Computed values

GFN1-xTB (tight binding) predicts that SnSi$_{5}$C$_{6}$ in P31m has an elastic stiffness coefficient c$_{13}$ of 81.08 GPa, an elastic stiffness coefficient c$_{33}$ of 434.6 GPa, an elastic stiffness coefficient c$_{44}$ of 94.25 GPa, a polycrystalline Poisson's ratio ν (Hill average) of 0.246, a theoretical Vickers hardness (H$_{v}$, empirical model) of 17.83 GPa and a v$_{L}$ (polycrystal) of 9.405 km s⁻¹.

As measured, unstrained CuS (P63/mmc) has a volume of 16.97 Å³/atom (diffraction). revPBE gives CuS (cupric sulfide) in P4$_{2}$/mmc (+2% biaxial strain parallel to (001)) a volume of 19.6 A^3/atom.

PBE+D3(BJ) gives I$_{2}$MoP$_{2}$W in P-6m2 a density of states within about 0.2 eV of the Fermi energy of 0.569 states/eV per atom.

r2SCAN+rVV10 predicts that In$_{3}$PAsSb in Imm2 (remark: doubtful: the gap is so narrow that the bands may be inverted) has an electron band mass of 0.03 mₑ.

When unstrained SiO2 (rutile (stishovite), P42/mnm) is measured, the highest zone-centre phonon is 967 cm⁻¹ (Raman scattering). DFT-PBE predicts that orthorhombic tridymite (silicon dioxide) in C222$_{1}$ (under uniaxial strain of +1.6% in the [100] direction, other dimensions fixed) (remark: without LO-TO splitting) has a highest Γ-point phonon frequency of 1220 cm^-1.

rigid-ion Morse (force field) gives MnZnO$_{2}$ in P3m1 (uniaxial strain ε = +1.6% along [1$\bar{1}$00]) (remark: not the ground state) a volume of 12.7 A^3/atom.

mBJ gives Cd$_{4}$HfSnO$_{8}$ in P2/m an electron band mass of 0.32 mₑ.

GLLB-SC predicts that a free-standing 2D crystal of W$_{3}$S$_{4}$Se$_{2}$ (under an in-plane biaxial strain of +1.2%) has a hole effective mass (harmonic mean over directions) of 1.773 mₑ.

DFT-PBEsol predicts that HfZr$_{2}$TiSi$_{4}$ in Pmm2 (P = 3 GPa) has a volume of 16.4 A^3/atom.

PET-MAD-S 1.6 (machine-learned potential) predicts that La$_{2}$F$_{3}$Br$_{3}$ in P$\bar{6}$ has a volume of 22.0 A^3/atom.

DFT-PBEsol predicts that Ru3Ir in Pmm2 (remark: doubtful) has a mean Fermi velocity ⟨v$_{F}$⟩ of 5.326 10⁵ m/s.

revTPSS gives K$_{2}$BiNbO$_{6}$ in P4/mmm (remark: doubtful) a density of states within about 0.2 eV of the Fermi energy of 0.122 states/eV per atom.

DFT-PBEsol predicts that Au$_{3}$Ag$_{2}$Cu$_{2}$In$_{2}$ in P3m1 has a formation enthalpy of -0.06 eV per atom.

DFT-PBEsol predicts that a free-standing 2D crystal of Ge$_{4}$NH$_{4}$I (remark: doubtful) has an ionisation energy of 4.63 eV.

DFT-PBE gives Fe$_{2}$NCl in P3m1 (cell parameters taken from Co$_{2}$NCl) a density of states within about 0.2 eV of the Fermi energy of 0.982 states/eV per atom, a mean Fermi velocity ⟨v$_{F}$⟩ of 1.810 10⁵ m/s, a spin polarization P close to the Fermi level of -20.76 % and a largest on-site spin moment of 2.605 μB.

PET-OMat-S (machine-learned potential) gives ZrRuCo$_{5}$Ge$_{6}$ in Cmm2 a volume of 13.7 A^3/atom.

In experiments on unstrained NaNbO3 (R3c), the volume is 11.93 Å³/atom (84 K, diffraction). DFT-PBEsol predicts that N-phase sodium niobium oxide (+2.4% biaxial strain parallel to (0001)) has a volume of 12.3 A^3/atom.

In experiments on BaSnO3 (Pm-3m), a = 4.116 Å (cubic) and the density is 7.232 g/cm³ (perovskite type, X-ray cell volume). DFT-r2SCAN gives cubic barium tin oxide in Pm$\bar{3}$m a lattice parameter a of 4.135 Å, a mass density of 7.138 g/cm^3 and an avg. NN distance r$_{NN}$ of 2.239 Å.

DFT-PBEsol gives YSc$_{2}$InAs$_{4}$ in I4/mmm an elastic stiffness coefficient c$_{33}$ of 154.4 GPa, an elastic stiffness coefficient c$_{44}$ of 31.18 GPa, a polycrystalline Poisson's ratio ν (Hill average) of 0.284, a v$_{L}$ (polycrystal) of 4.942 km s⁻¹, an aggregate shear-wave velocity V$_{S}$ of 2.715 km s⁻¹ and a θ$_{D}$^el of 322.3 K.

rev-vdW-DF2 predicts that GeSb$_{2}$Te$_{4}$ (GST124) in R3m has a calculated minimum direct band gap of 0.249 eV.

DFT (LDA) predicts that InTe (indium monotelluride) in P6$_{3}$/mmc (uniaxial strain ε = +1.5% along [11$\bar{2}$0]) has an energy relative to the unstrained structure of 1.159 meV per atom and a tension-positive uniaxial stress of 0.715 GPa.

SevenNet-0 (machine-learned potential) predicts that PtGe$_{3}$SSe$_{3}$ in R3m (remark: doubtful: it relaxed to a cell whose proportions differ from the given one's by over 8%) has a lowest ω$_{opt}$(Γ) (< 0 if imaginary) of -44.39 cm^-1.

DFT-PBEsol gives PbB$_{2}$GeO$_{6}$ in R$\bar{3}$ a volume of 11.0 A^3/atom.

DFT (LDA) predicts that MnFeBi in P-62m has a magnetic moment of 1.85 μB per atom.

When SrTiO3 (Pm-3m) is measured, the electron mass is 1.5 mₑ (a cyclotron mass, at a low temperature, by quantum oscillations, on electron-doped single crystals). rSCAN gives cubic strontium titanium oxide in Pm$\bar{3}$m (uniaxial strain ε = -1.5% along [111]) an electron band mass of 0.61 mₑ.

PET-OMat-S (machine-learned potential) predicts that SrPdZnGe$_{2}$ in I$\bar{4}$m2 (uniaxial strain ε = +3% along [100]) has an energy relative to the unstrained structure of 4.421 meV per atom and a tension-positive uniaxial stress of 2.432 GPa.

MACE-MPA-0 (machine-learned potential) gives Fe$_{2}$CoPd in P4mm a volume of 12.9 A^3/atom.

SCAN predicts that In$_{2}$AlAs$_{2}$Sb in P3m1 has a volume of 28.2 A^3/atom.

DFT-PBE predicts that ordered RbCl$_{0.5}$Br$_{0.5}$ in P4/mmm (+3% biaxial strain parallel to (001)) has a lowest ω$_{opt}$(Γ) (< 0 if imaginary) of 28.50 cm^-1, a mean high-frequency relative permittivity of 2.635, a mean long-wavelength refractive index of 1.623 and a refractive index difference n$_{e}$ − n$_{o}$ of -0.009.

PET-OMat-S (machine-learned potential) predicts that L11 PtCu (under uniaxial strain of +2% in the [0001] direction, other dimensions fixed) has an energy relative to the unstrained structure of 4.811 meV per atom and a tension-positive uniaxial stress of 5.451 GPa.

DFT-PBE gives Tc$_{2}$FeAs in I$\bar{4}$ a volume of 14.0 A^3/atom.

DFT-PBEsol gives Sn2ZrTiO6 in I4mm a formation enthalpy of -2.41 eV per atom.